| formula | symmetry | case | theory | remark | calculated Eg^dir [eV] | experimental value |
|---|---|---|---|---|---|---|
| zinc-blende ZnS (110) | - | 7.6 Å slab | PBE0@PBE | - | 4.373 | bulk ZnS (zinc blende, F-43m): band gap = 3.68 eV (direct, bulk) |
| AlGa₅P₆ (010) | Cm | 5.8 Å slab | PBEsol | - | 0.510 | - |
| Ga₂SeS | P3̄m1 | 2D form, 4 ML | HSE06@PBE | - | 2.251 | - |
| 4H-SnS₂ | P6₃mc | 2D form, 1-layer-thick film | HSE06@PBE | - | 2.668 | bulk SnS2 (P-3m1): smallest direct gap = 2.88 eV (optical measurement) |
| SnSi₃ | R3m | - | PBEsol | doubtful: the gap is so narrow that the bands may be crossed or inverted | 0.226 | - |
| AgTlSe | Pnma | - | PBE | - | 0.604 | - |
| GeO | P4/nmm | - | HSE06@PBE | - | 2.708 | - |
| SnSb₂Se₂Te₂ | R3m | 2D form, 2 ML | r2SCAN+rVV10 | doubtful: the gap is so narrow that the bands may be crossed or inverted | 0.199 | - |